Fe2CoPd in P4/mmm (-3.6% uniaxial strain along [001]) was studied in SCAN, where its net moment equals 2.03 μB/atom. Ga<sub>6</sub>P<sub>2</sub>AsSb<sub>3</sub> in #156 was studied in DFT (PBEsol), where its energy of formation equals -0.18 eV/atom. Ta<sub>2</sub>NbC<sub>3</sub> in #187 (-1% uniaxial strain along [0001]) was studied in r2SCAN+rVV10, where its density of states within about 0.4 eV of the Fermi level equals 0.414 states/eV per atom. ScAlBi<sub>2</sub> in #166 was studied in PET-OMAD-S (machine-learned potential), where its lowest optical phonon at the zone centre (negative if imaginary) equals 73.90 cm⁻¹. Within r2SCAN meta-GGA, ordered Hf<sub>0.25</sub>Ti<sub>0.75</sub>Si in #47 (at 7.5 GPa) is found to have a volume of 14.4 Å³/atom. Within r2SCAN meta-GGA, double perovskite Ba<sub>2</sub>YTaO<sub>6</sub> in #225 is found to have a shear modulus (Hill average) of 87.65 GPa, a Young's modulus (Hill average) of 220.4 GPa, an elastic constant C11 of 302.7 GPa, an elastic constant C12 of 75.63 GPa and an elastic constant C44 of 73.66 GPa. chalcopyrite AgGaS2 in I-42d was studied in r2SCAN meta-GGA, where its volume equals 21.5 Å³/atom. Experimentally, it has a volume of 21.30 Å³/atom (diffraction). Ga<sub>5</sub>AlP<sub>6</sub> in #156 was studied in AM05, where its volume equals 20.5 Å³/atom. Within r2SCAN meta-GGA, SnTe2 in Fd-3m (+3% biaxial strain in the (001) plane) (remark: doubtful: it includes the strain energy of another functional's geometry) is found to have an energy relative to the unstrained cell of -15.85 meV/atom. Sc3GaAl2N6 in Cm was studied in r2SCAN meta-GGA, where its mean distance from the Ga site to its 4 nearest neighbours equals 2.011 Å. KMnP in #129 (at 8 GPa) was studied in DFT-LDA (remark: not the ground state), where its net moment equals 0.39 μB/atom. Pt<sub>7</sub>PdGeSi<sub>7</sub> in #6 (+1.5% uniaxial strain along [001]) was studied in SevenNet-0 (machine-learned potential), where its energy relative to the unstrained cell equals 0.834 meV/atom and its uniaxial stress, positive in tension equals 1.196 GPa.